Calculated properties

yttrium silver gallium sulfide (YAg2GaS4) (No. 82), on the lattice of ScAg2GaS4 by r2SCAN meta-GGA (remark: without LO-TO splitting) -> highest Γ-point phonon frequency 365 cm-1
hafnium molybdenum oxide (HfMo2O8) (No. 164), -3.6% biaxial strain in the (0001) plane, other dimensions held by HSE06+D3 (remark: without LO-TO splitting) -> highest Γ-point phonon frequency 1102 cm-1
barium magnesium fluoride (BaMgF2) (No. 166) by DFT-LDA (remark: without LO-TO splitting) -> highest Γ-point phonon frequency 369 cm-1
sodium actinium yttrium sulfide (Na2AcYS4) (No. 10), at 6 GPa by PET-MAD-S 1.6 (machine-learned potential) (remark: without LO-TO splitting) -> highest Γ-point phonon frequency 322 cm-1
hexagonal Ga2S3 (P61), -2% biaxial strain in the (0001) plane by DFT (PBEsol) (remark: without LO-TO splitting) -> highest Γ-point phonon frequency 398 cm-1; vs observed: unstrained Ga2S3 (Cc): highest zone-centre phonon 407 cm⁻¹ (powder, Raman scattering)
chalcopyrite ZnGeAs2 (I-42d), +2.4% biaxial strain in the (110) plane by PET-OMat-S (machine-learned potential) (remark: without LO-TO splitting) -> highest Γ-point phonon frequency 251 cm-1; vs observed: unstrained ZnGeAs2 (I-42d): highest zone-centre phonon 276 cm⁻¹ (room-temperature micro-Raman)
silver arsenide (Ag3As11) (No. 8), +2% biaxial strain in the (001) plane by HSE06 hybrid DFT (remark: without LO-TO splitting) -> highest Γ-point phonon frequency 278 cm-1
Zr2NiGe (P21/m) by HSE06 hybrid DFT (remark: without LO-TO splitting) -> highest Γ-point phonon frequency 243 cm-1
L12 Pt3Pb (Pm-3m) by HSE06 hybrid DFT (remark: without LO-TO splitting) -> highest Γ-point phonon frequency 156 cm-1
Tl2PdCl3Br (No. 38), -0.8% uniaxial strain along [001] by DFT (PBEsol) (remark: without LO-TO splitting) -> highest Γ-point phonon frequency 328 cm-1
TaPt5 intermetallic (No. 65), at 8 GPa by r2SCAN meta-GGA (remark: without LO-TO splitting) -> highest Γ-point phonon frequency 191 cm-1
In4SbAs5 (No. 44) by SevenNet-l3i5 (machine-learned potential) (remark: without LO-TO splitting) -> highest Γ-point phonon frequency 198 cm-1
cadmium platinum oxide (Cd2PtO4) (No. 55) by r2SCAN meta-GGA (remark: without LO-TO splitting) -> highest Γ-point phonon frequency 598 cm-1
Y2Rh intermetallic (No. 225) by vdW-DF-C09 (remark: without LO-TO splitting) -> highest Γ-point phonon frequency 177 cm-1
Zn4PbGeO8 (No. 216) by PET-MAD-S 1.6 (machine-learned potential) (remark: without LO-TO splitting) -> highest Γ-point phonon frequency 712 cm-1
Nb2Se3Te (No. 187) by rVV10 (remark: without LO-TO splitting) -> highest Γ-point phonon frequency 272 cm-1